First-principles data

At the DFT-PBE level, RuCo3Si8 (space group C2/m) shows an average DOS within approximately ±0.4 eV of the Fermi level of 0.407 states/eV per atom. At the EAM (force field) level, ω-Ti shows an average volume per atom of 18.1 Å^3/atom. Experimentally, Ti (P63/mmc) has a volume of 17.66 Å³/atom (diffraction). At the DFT-PBE level, ordered Sc₀.₇₅In₀.₂₅N (space group C2/m) (C2/m ordering, 42% unlike pairs) shows a ΔEf of -1.33 eV/atom. At the DFT (LDA) level, YSc₂N₃ (space group P3̄m1) shows an average DOS within approximately ±0.2 eV of the Fermi level of 0.034 states/eV per atom. According to LAK, CoRuSi₄ (space group R3̄m) (under an applied pressure of 1.5 GPa) has an average DOS within approximately ±0.2 eV of the Fermi level of 0.272 states/eV per atom. According to DFT (LDA), GaAl2AsSb2 (space group P3m1) (-1.5% biaxial strain in the (0001) plane) (remark: without LO-TO splitting) has a highest optical phonon frequency at Γ of 365 cm^-1. At the DFT-r2SCAN level, K6ZnSe4 (space group P63mc) shows a computed band gap of 2.11 eV. At the DFT-HSE06 level, perovskite CrYO₃ (ferromagnetic configuration) shows a net spin moment of 0.60 μB/atom. According to rVV10, WCoSr₂S₆ (space group Fm3̄m) (under an applied pressure of 4 GPa) has a net spin moment of 0.10 μB/atom. According to r2SCANh, ordered AlSe₀.₅S₀.₅ (space group R3m) (fixed Ga₂SeS cell) has a computed minimum vertical band gap of 3.109 eV. According to DFT-PBE, ScIn2GaO6 (space group P-6m2) (at 2 GPa) has a computed minimum vertical band gap of 1.889 eV. According to PBE+D3(BJ), VSSe (space group P3̄m1) has an electronic DOS g(EF) of 0.285 states/eV per atom, a spin polarisation in the vicinity of the Fermi level of -22.57 % and a largest local magnetic moment (spin contribution) of 0.692 μ_B. According to rSCAN, ordered In₀.₄Ga₀.₂Al₀.₄Sb (space group Cm) (biaxially strained by -4.5% in the (001) plane) has a directionally averaged hole effective mass (harmonic mean) of 0.133 m_e, a strain energy of 38.82 meV/atom and an average in-plane normal stress (+ tensile, − compressive) of -4.535 GPa. According to DFT-PBE, MgPb2TeO6 (space group Fm-3m) has an a of 8.073 Å, a density of 8.361 g/cm^3, an average nearest-neighbour interatomic distance of 2.142 Å, a shortest Pb–X distance (X in the first shell) of 2.855 Å and a longest Pb bond length in the first coordination shell of 2.855 Å. Experiment gives it a = 7.99 Å (cubic). At the GFN1-xTB (tight binding) level, a two-dimensional structure of B₂PN (uniaxially strained by -1.6% along a shortest lattice vector) shows a computed minimum vertical band gap of 1.302 eV. According to PET-OMat-S (machine-learned potential), MnFe2PdB2 (space group Cmm2) (+1% biaxial strain in the (100) plane) has an average volume per atom of 10.0 Å^3/atom. At the DFT-PBEsol level, ferroelectric LiNbO3 (space group R3c) (+1.6% uniaxial strain along [0001]) shows a lowest zone-center optical phonon frequency (negative if imaginary) of 149.3 cm^-1, an ε∞ (isotropic average) of 5.430, a long-wavelength index of refraction (isotropic average) of 2.330 and a Δn (ne − no) of -0.026. Experimentally, unstrained LiNbO3 (R3c) has an electronic permittivity of 4.5 (single crystal, at 1060 nm, square of refractive index at 1.06 um), a refractive index of 2.2 (at 1060 nm, 298 K) and a size of the birefringence of 0.09 (single crystal, at 589 nm). According to rigid-ion Morse (force field), ordered Sr₀.₅Ca₀.₅SnO₃ (space group P4/mmm) has an arithmetic mean of the Voigt and Reuss shear moduli of 92.53 GPa, a Hill Young's modulus EH of 232.0 GPa, a C11 of 299.8 GPa, a C12 of 86.68 GPa, a C13 of 84.95 GPa and a C33 of 300.6 GPa. According to SevenNet-0+D3(BJ) (machine-learned potential), Al₂GaPAs₂ (space group Cm) (biaxially strained by -1.5% in the (001) plane) has an average volume per atom of 21.6 Å^3/atom. According to DFT-PBE, PdTiZrSi₃ (space group Amm2) has an average DOS within approximately ±0.2 eV of the Fermi level of 0.695 states/eV per atom. At the DFT-PBEsol level, LiMg2 (space group P-3m1) (+2.25% uniaxial strain along [11-20]) shows an average transverse strain of -0.958 %. At the PBE+U level, CuMnSe2O6 (space group P21/c) shows an average volume per atom of 12.6 Å^3/atom. According to DFT-r2SCAN, InGa2Sb2As (space group Imm2) (remark: doubtful: the gap is so narrow that the bands may be inverted) has a directionally averaged hole effective mass (harmonic mean) of 0.046 m_e. At the DFT-r2SCAN level, In2GaAsSb2 (space group Imm2) (+1.2% biaxial strain in the (010) plane) shows a strain energy of 2.707 meV/atom and an average in-plane normal stress (+ tensile, − compressive) of 1.187 GPa. According to DFT (LDA), SiH (space group P3̄m1) ((0001) in-plane biaxial strain of -3%, no out-of-plane cell relaxation) has a computed band gap of 1.65 eV. According to MACE-MPA-0 (machine-learned potential), Ag₃Ca₃PAs₂ (space group P6̄) (biaxially strained by -2.4% in the (0001) plane) has a strain energy of 9.329 meV/atom and an average in-plane normal stress (+ tensile, − compressive) of -2.942 GPa. According to DFT-PBE, Sm2Mn2CoSi5 (space group Ibam) has a ΔEf of -0.58 eV/atom. According to PET-OMAD-S (machine-learned potential), a two-dimensional structure of BiSbTe₃ (biaxial in-plane strain ε = +1.5%) (remark: without LO-TO splitting) has a highest optical phonon frequency at Γ of 165 cm^-1. According to DFT-PBEsol, HfZr3CN3 (space group Amm2) has an a of 3.227 Å, a length of lattice vector b of 6.473 Å, a unit-cell edge length c of 9.136 Å, a density of 8.809 g/cm^3 and an average nearest-neighbour interatomic distance of 2.266 Å. According to r2SCAN+D3(BJ), C₇Si (space group P3m1) (remark: doubtful: it includes the strain energy of another functional's geometry) has a ΔEf of 0.34 eV/atom. According to DFT-PBE, Cu₂SrP₂O₆ (space group I4/mcm) has a ΔEf of -1.29 eV/atom. According to r2SCAN0, ordered In₀.₅Al₀.₅Sb (space group Pmc2₁) has a computed minimum vertical band gap of 2.163 eV.